{"compound": "anatase (titanium dioxide)", "system": "-2.4% uniaxial strain along [001]", "experiment": "unstrained TiO2 (anatase, I41/amd): highest zone-centre phonon = 639 cm⁻¹ (powder, Raman)", "method": "GFN1-xTB (tight binding)", "remark": "without LO-TO splitting", "highest-frequency Γ mode without LO–TO splitting [cm⁻¹]": 528}
{"compound": "tetragonal titanium hydride", "method": "PET-OMat-S (machine-learned potential)", "remark": "without LO-TO splitting", "highest-frequency Γ mode without LO–TO splitting [cm⁻¹]": 1307}
{"compound": "TiMoS4", "space_group": "Cm", "method": "GFN1-xTB (tight binding)", "remark": "doubtful: it relaxed to a cell whose proportions differ from the given one's by over 8%", "theoretical E_gap [eV]": 0.02}
{"compound": "CdZnSeTe", "space_group": "R3m", "method": "PBE", "density of states within about 0.2 eV of the Fermi energy [states/eV per atom]": 0.324, "average Fermi velocity [10⁵ m/s]": 5.322}
{"compound": "Al2PBi", "space_group": "R3m", "system": "on the lattice of Al2PSb", "method": "r2SCAN", "theoretical direct band gap [eV]": 0.221}
{"compound": "hcp Cu", "space_group": "P63/mmc", "method": "PBE", "lowest zone-center optical phonon frequency (negative if imaginary) [cm⁻¹]": 104.7}
{"compound": "TaW3", "space_group": "Ama2", "method": "PET-OMat-S (machine-learned potential)", "lowest zone-center optical phonon frequency (negative if imaginary) [cm⁻¹]": 98.69}
{"compound": "CoNiCu2", "space_group": "P3m1", "system": "-3% biaxial strain in the (0001) plane", "method": "PBE", "total magnetic moment per atom [μB per atom]": 0.53}